| Compound | Symmetry | System | Theory | Remark | Result | observed |
|---|---|---|---|---|---|---|
| WO3 | Pm-3m | - | PBE | - | volume 14 Å³/atom | WO3 (P21/c): volume 13.24 Å³/atom (diffraction) |
| Ag3 Bi2 In3 | Pm | +1% biaxial strain in the (001) plane | r²SCAN | - | density of states within about 0.2 eV of the Fermi level 0.375 states/eV per atom; energy relative to the unstrained cell 0.390 meV/atom; mean in-plane stress, positive in tension 0.178 GPa | - |
| Mo3 Nb1 | Cmmm | -1% uniaxial strain along [010] | r²SCAN | - | volume 16 Å³/atom | - |
| gamma-germanium(IV) nitride | - | -1% uniaxial strain along [110] | PBE | doubtful | hole mass (harmonic mean over directions) 0.919 m_e | - |
| rock-salt lead(II) selenide | - | - | GW (G0W0 from PBE) | - | calculated smallest direct gap 0.588 eV | smallest direct gap 0.29 eV (rocksalt, 300 K, direct) |
| Ge7 Si6 Sn1 | R3 | -0.8% biaxial strain in the (0001) plane | GFN1-xTB (tight binding) | - | mean electron effective mass 0.32 m_e | - |
| YCdInO4 | R3m | at 7.5 GPa | PBE | - | calculated band gap 1.2 eV | - |
| Ag3In3Sn2 | Pmm2 | - | r²SCAN | - | volume 23 Å³/atom | - |
| O2 Pt1 Zn1 | P4/nmm | - | HSE06@PBE | - | calculated smallest direct gap 2.147 eV | - |
| Hf1 O4 V1 | Cmmm | - | BLYP | - | net magnetic moment 0.2 μB/atom | - |
| paraelectric lithium tantalate | - | - | PBE | - | formation energy -2.7 eV/atom | LiTaO3 (hexagonal, R3c): formation enthalpy -1419.2 kJ/mol, or -2.9418 eV/atom (298 K) |
| ZrGeSi4N8 | R3m | - | PET-MAD-S 1.6 (machine-learned potential) | - | bulk modulus 254 GPa | - |
| Nb1 S4 Se4 Ta1 Zr2 | - | freestanding sheet, +0.75% biaxial strain in its plane | PBEsol | doubtful | density of states within about 0.2 eV of the Fermi level 0.468 states/eV per atom | - |
| Al1 Ga1 Se3 | R-3 | - | PBEsol | - | formation energy -0.6 eV/atom | - |
| Ba3 Sb1 | Fm-3m | - | r²SCAN | - | formation energy -0.4 eV/atom | - |
| Al1 As1 In1 Sb1 | R3m | - | PBE | - | lowest optical phonon at the zone centre (negative if imaginary) 45.85 cm⁻¹ | - |
| Fe1 La2 Mn1 O6 | R-3 | - | PBEsol | not the ground state | net magnetic moment 0.1 μB/atom | - |
| Mn2 Ta1 | P6_3/mmc | - | revTPSS | - | volume 13 Å³/atom | volume 13.26 Å³/atom (diffraction) |
| silicon carbide | P6_3mc | -0.8% biaxial strain in the (0001) plane | GFN1-xTB (tight binding) | - | mean electron effective mass 0.58 m_e | unstrained SiC (alpha, wurtzite, P63mc): electron mass 0.6 m_e (300 K) |
| As1 Ga1 In1 Sb1 | P3m1 | - | PBE | - | lattice constant a 4.385 Å; lattice constant c 21.52 Å; density 5.298 g/cm³; mean distance to the nearest neighbour 2.637 Å; shortest distance from Sb to its first shell of neighbours 2.680 Å; longest distance from Sb to its first shell of neighbours 2.870 Å | - |
| Mn1 Ni2 P1 | Fm-3m | - | MACE-MPA-0 (machine-learned potential) | without LO-TO splitting | highest zone-center phonon frequency 254 cm-1 | - |
| Ca2 Li1 O6 Os1 | Fm-3m | at 12 GPa | r²SCAN+SOC | - | density of states within about 0.2 eV of the Fermi level 0.383 states/eV per atom | - |
| ZrNbSiGe | Pmmm | - | PBEsol | - | density 6.974 g/cm³; mean distance to the nearest neighbour 2.648 Å; lattice constant a 3.737 Å; lattice constant b 4.755 Å; lattice constant c 7.634 Å; mean distance from the Nb site to its 12 nearest neighbours 2.886 Å | - |
| Ni1 W1 | P4/mmm | +1.2% shear strain between [100] and [001] | PBEsol | - | density of states within about 0.2 eV of the Fermi level 0.919 states/eV per atom; energy relative to the unstrained cell 0.991 meV/atom; shear stress 2.034 GPa | - |